ordered AlP0.5As0.5 [R3m]
functional: DFT-PBE
theoretical electronic band gap: 1.34 eV

Ga2BAl3N6 [P31m], +1% isotropic strain within the (0001) plane
functional: PET-OMAD-S (machine-learned potential)
E_strained − E_unstrained: 2.977 meV/atom
average in-plane normal stress (+ tensile, − compressive): 4.721 GPa

ZnSnN2 (zinc tin nitride) [P3m1]
functional: CHGNet 0.3.0 (machine-learned potential)
Voigt–Reuss–Hill shear modulus: 27.90 GPa
Hill-averaged Young's modulus: 76.48 GPa
stiffness matrix element C11: 155.4 GPa
stiffness matrix element C12: 87.14 GPa
stiffness matrix element C13: 67.61 GPa
stiffness matrix element C33: 135.6 GPa

Pt2PbS2Te [P-4m2], +1.6% isotropic strain within the (100) plane
functional: DFT-PBE
E_strained − E_unstrained: 4.135 meV/atom
average in-plane normal stress (+ tensile, − compressive): 1.616 GPa

PbCaO2 [Pmma]
functional: MACE-MPA-0 (machine-learned potential)
remark: without LO-TO splitting
highest Γ-point phonon frequency: 295 cm⁻¹

TaSiC2 [Pmm2]
functional: LAK
DOS within ~0.2 eV of E_F: 0.288 states/eV per atom
mean Fermi velocity ⟨v_F⟩: 4.150 10⁵ m/s

trigonal tellurium [P3_121]
functional: DFT-PBE
Voigt–Reuss–Hill shear modulus: 15.36 GPa
Hill-averaged Young's modulus: 37.25 GPa
stiffness matrix element C11: 30.19 GPa
stiffness matrix element C12: 7.03 GPa
stiffness matrix element C13: 20.68 GPa
measured: shear modulus 16 GPa (trigonal), Young's modulus 41 GPa, C11 34.4 GPa (trigonal, single crystal, 298 K), C12 8.45 GPa (single crystal), C13 24.9 GPa (trigonal, single crystal, 298 K)

ZrGeSi2O8 [P3]
functional: DFT-PBE
enthalpy of formation: -2.59 eV per atom

NbPCl [P3m1]
functional: vdW-DF2
volume per atom: 24.0 A^3/atom

antifluorite lithium telluride
functional: GW (G0W0 from PBE)
theoretical minimum direct band gap: 4.549 eV

In5BP6 [Cm]
functional: DFT-PBEsol
calculated density: 4.753 g/cm³
mean nearest-neighbor separation: 2.297 Å
unit-cell edge length a: 6.888 Å
b: 12.00 Å
unit cell dimension c: 6.893 Å
β (conventional cell): 109.1 degrees

SrGa2 (strontium digallide) [P6/mmm]
functional: DFT-PBEsol
calculated density: 5.017 g/cm³
mean nearest-neighbor separation: 2.794 Å
unit-cell edge length a: 4.299 Å
unit cell dimension c: 4.695 Å
mean distance between the strontium site and the 12 closest atoms: 3.416 Å
measured: a = 4.344, c = 4.732 Å (AlB2 type)

ReO3-type molybdenum(VI) oxide [Pm-3m]
functional: DFT-r2SCAN
remark: without LO-TO splitting
highest Γ-point phonon frequency: 526 cm⁻¹
measured: MoO3 (α, orthorhombic, Pnma): highest zone-centre phonon 995 cm⁻¹ (powder, Raman-active modes only, Raman scattering)

InB5N6 [P-62m]
functional: DFT-r2SCAN
theoretical electronic band gap: 3.66 eV

Al3N2As [P3m1], in the Al3N2P lattice
functional: DFT (LDA)
DOS within ~0.2 eV of E_F: 0.166 states/eV per atom

GeSnI4, sheet
functional: HSE06+D3(BJ)
theoretical minimum direct band gap: 3.032 eV

hexagonal close-packed zirconium
functional: DFT-PBE
volume per atom: 23.4 A^3/atom
measured: volume 23.28 Å³/atom (diffraction)

Pd3PtSi4 [R3]
functional: r²SCAN+rVV10
theoretical electronic band gap: 0.00 eV

HfZrGe2O8 [Pmmm]
functional: DFT-PBE
average electron effective mass: 0.25 m₀

Al2GaBNSb3 [Amm2]
functional: SevenNet-0 (machine-learned potential)
bulk modulus: 54 GPa

MoMn3O8 [P2/m], +2% biaxial strain in the (001) plane
functional: DFT-PBE
distance from Mn to its farthest first-shell neighbor: 1.988 Å
ε_zz (z normal to the (001) plane): -2.074 %

ZnPbSeTe [R3m]
functional: DFT (LDA)
theoretical minimum direct band gap: 1.051 eV

ordered CsCdCl1.5Br1.5 [P-6m2], +2% isotropic strain within the (10-10) plane
functional: PET-OMAD-S (machine-learned potential)
volume per atom: 32.9 A^3/atom

MgPbSb4O12 [P-31m]
functional: SevenNet-l3i5 (machine-learned potential)
Voigt–Reuss–Hill shear modulus: 48.10 GPa
Hill-averaged Young's modulus: 124.3 GPa
stiffness matrix element C11: 225.1 GPa
stiffness matrix element C12: 109.2 GPa
stiffness matrix element C13: 51.92 GPa
stiffness matrix element C33: 107.7 GPa

pyrite-type PtSb2 [Pa-3], +3% biaxial strain in the (001) plane
functional: DFT (LDA)
DOS within ~0.4 eV of E_F: 0.250 states/eV per atom

La2O2Se [P-3m1], +2% uniaxial strain along [0001], other dimensions held
functional: DFT-PBE
hole effective mass (harmonic mean over directions): 0.936 m₀

AgInV2O6 [P4/mmm]
functional: DFT-PBE
remark: doubtful: it includes the strain energy of another functional's geometry
enthalpy of formation: -1.58 eV per atom

Li2GeMoS6 [R3]
functional: DFT-PBE
remark: doubtful: it includes the strain energy of another functional's geometry
enthalpy of formation: -0.56 eV per atom

Ti2ZrSnO8 [P-4m2]
functional: MACE-MPA-0 (machine-learned potential)
remark: without LO-TO splitting
highest Γ-point phonon frequency: 681 cm⁻¹

ZrCuKS3 [Cmcm], +2% (100) biaxial strain, out-of-plane dimension fixed
functional: DFT (LDA)
remark: doubtful
average electron effective mass: 0.58 m₀

PtHfSe4 [P2/m], -2.4% isotropic strain within the (100) plane
functional: SevenNet-0+D3(BJ) (machine-learned potential)
E_strained − E_unstrained: 6.174 meV/atom
average in-plane normal stress (+ tensile, − compressive): -1.821 GPa

Cu3AgO2 [Cmce]
functional: PBE0
theoretical minimum direct band gap: 2.607 eV